DFT results

| crystal | symmetry | case | functional | remark | result | experiment |
|---|---|---|---|---|---|---|
| CsBa2F5 | #139 | - | r²SCAN+rVV10+SOC | - | cell volume per atom 21 A^3/atom | - |
| Fe2NiTe3 | #167 | - | DFT-LDA | doubtful: it includes the strain energy of another functional's geometry | enthalpy of formation 0.1 eV per atom | - |
| Ba2Sn3O8 | C2/m | +0.75% biaxial strain in the (001) plane | rigid-ion Morse (force field) | - | cell volume per atom 16 A^3/atom | - |
| Sc3GaN4 | #65 | -1% biaxial strain in the (010) plane | SOGGA | - | cell volume per atom 11 A^3/atom | - |
| TiTaWMo | #35 | - | SG4 | - | computed E_gap 0.0 eV | - |
| Cd2Hg2SSe3 | Pm | - | GGA-PBEsol | - | cell volume per atom 28 A^3/atom | - |
| In3Al2As5 | #119 | on the lattice of In3Al2P5 | HSE06 hybrid DFT | - | computed E_gap 1.7 eV | - |
| BaLaZn2Si2 | #164 | +1% biaxial strain in the (0001) plane | HSE06 hybrid DFT | without LO-TO splitting | top zone-centre optical mode 289 cm⁻¹ | - |
| Sr4ZnCdP2As2 | #6 | - | HSE06 hybrid DFT | - | cell volume per atom 29 A^3/atom | - |
| GeBi2Te4 | #166 | -0.5% uniaxial strain along [0001] | r²SCAN+rVV10 | - | mean lateral strain ε_lat 0.102 % | - |
| Cd2OTe | #62 | - | GGA-PBEsol | - | lowest Γ-point phonon frequency excluding acoustic modes (imaginary reported as negative) 12.84 cm⁻¹ | - |
| wurtzite ZnTe | P63mc | - | GGA-PBEsol | doubtful | mean clamped-ion dielectric constant 8.746; mean long-wavelength refractive index 2.957 | ZnTe (F-43m): electronic permittivity = 7.28; ZnTe (zincblende, F-43m): refractive index = 2.8 (at 1030 nm) |